Calculated properties

We ran LDA on GaSb<sub>3</sub>SeTe<sub>5</sub> (#6) and found that its calculated E<sub>g</sub> is 0.00 eV.

We ran GLLB-SC on Mg3HgZn4S8 (R3m) and found that its calculated E<sub>g</sub> is 3.25 eV.

We ran PBEsol on the (101) surface of RuNiSi4 (P4/mmm) (6.4 Å film) and found that its calculated E<sub>g</sub> is 0.00 eV.

When Ge<sub>3</sub>Si (#115) is calculated with LDA, the calculated E<sub>g</sub> is 0.45 eV.

When Zr3CP (R3c) is calculated with optB88-vdW, the calculated E<sub>g</sub> is 0.00 eV.

We ran HSE06 on GeSn<sub>2</sub>N<sub>4</sub>(010) (#11) (film thickness 8.3 Å) and found that its calculated E<sub>g</sub> is 1.08 eV.

We ran BLYP on a nanosheet of WSTe (#160) (2 monolayers) and found that its calculated E<sub>g</sub> is 0.18 eV.

We ran rSCAN on In<sub>3</sub>P<sub>2</sub>Sb(010) (#44) (film thickness 19.3 Å) and found that its calculated E<sub>g</sub> is 0.60 eV.

We ran HSEsol on ScAlO<sub>3</sub> (#155) and found that its calculated E<sub>g</sub> is 6.31 eV.

We ran PBE on a nanosheet of PtTiSe<sub>2</sub>STe (remark: doubtful: so small a gap may close between the k-points) and found that its calculated E<sub>g</sub> is 0.04 eV.

When a nanosheet of MoCoS<sub>2</sub>Se<sub>2</sub> (#8) (2 monolayers) is calculated with LDA, the calculated E<sub>g</sub> is 0.00 eV.

We ran PBE on the (110) surface of TiMoSi4 (F222) (8.1 Å film) and found that its calculated E<sub>g</sub> is 0.00 eV.

When PdCoGe<sub>2</sub>(100) (#31) (film thickness 10.2 Å) is calculated with r2SCAN, the calculated E<sub>g</sub> is 0.00 eV.

When a nanosheet of α-PbO (#129) (2 monolayers) is calculated with PBE0@PBE, the calculated E<sub>g</sub> is 3.69 eV. Measurements on bulk PbO (α-PbO litharge, tetragonal, P4/nmm) find a band gap of 1.92 eV.

When PbSnSTe (#160) is calculated with PBE, the calculated E<sub>g</sub> is 0.30 eV.

We ran HSE06 on the (001) surface of AgTcO4 (I41/a) (11.1 Å film) and found that its calculated E<sub>g</sub> is 2.16 eV.

When AlMgB<sub>4</sub>(100) (#71) (film thickness 9.1 Å) is calculated with r2SCAN+D3(BJ), the calculated E<sub>g</sub> is 0.00 eV. When bulk AlMgB4 (phase not stated) is measured, the band gap is 0 eV (a metal, no gap).

We ran PBEsol on the (10-10) surface of AgCl (P63mc) (3.6 Å film) and found that its calculated E<sub>g</sub> is 1.80 eV. Experimentally, bulk AgCl (Fm-3m) has a band gap of 3.0 eV.

When a nanosheet of PbBr<sub>2</sub> (#166) (2 monolayers) is calculated with rVV10, the calculated E<sub>g</sub> is 2.49 eV. As measured, bulk PbBr2 (Pnma) has a band gap of 4.23 eV (from exciton spectrum).

We ran HSE06@PBE on the (010) surface of Na3PN2O6 (Imm2) (5.2 Å film) and found that its calculated E<sub>g</sub> is 4.37 eV.

When PtKCsCl<sub>3</sub>Br<sub>3</sub>(11-20) (#160) (film thickness 11.2 Å) is calculated with HSEsol, the calculated E<sub>g</sub> is 2.76 eV.

We ran HSE06 on Sb<sub>2</sub>SeTe<sub>2</sub> (#12) and found that its calculated E<sub>g</sub> is 0.28 eV. As measured, Sb2SeTe2 (R-3m) has a band gap of 0.34 eV (296 K, optical transmission).

We ran rVV10 on Mo<sub>2</sub>VTiS<sub>8</sub> (#2) and found that its calculated E<sub>g</sub> is 0.00 eV.

When Pb<sub>2</sub>Cs<sub>2</sub>Br<sub>3</sub>Cl<sub>3</sub> (#69) is calculated with HSE06@PBE, the calculated E<sub>g</sub> is 2.26 eV. Experiment gives CsPbBr1.5Cl1.5 (alloy, Pnma) a band gap of 2.72 eV.

We ran HSE06@PBE on Zn<sub>2</sub>PI(11-20) (#156) (film thickness 6.1 Å) and found that its calculated E<sub>g</sub> is 2.89 eV.

When Hf<sub>3</sub>S<sub>2</sub>Se<sub>2</sub>Te<sub>2</sub> (#5) is calculated with HSE06, the calculated E<sub>g</sub> is 0.87 eV.

When the (100) surface of ScNbSi2 (Pmn21) (7.4 Å film) is calculated with rVV10, the calculated E<sub>g</sub> is 0.00 eV.

We ran HSE06@PBE on LuLaO<sub>3</sub>(010) (#11) (film thickness 7.5 Å) and found that its calculated E<sub>g</sub> is 4.54 eV. When bulk LuLaO3 (perovskite, Pnma) is measured, the optical gap is 5.6 eV.

We ran PBE0@PBE on Pb<sub>2</sub>TlCsBr<sub>6</sub> (#31) and found that its calculated E<sub>g</sub> is 4.32 eV.

When Zn<sub>4</sub>TeSe<sub>3</sub> (#215) is calculated with PBE0@PBE, the calculated E<sub>g</sub> is 2.63 eV.

When Ni<sub>2</sub>PAs (#187) is calculated with MS2, the calculated E<sub>g</sub> is 0.00 eV.

We ran LDA on WGeSi (#8) and found that its calculated E<sub>g</sub> is 0.00 eV.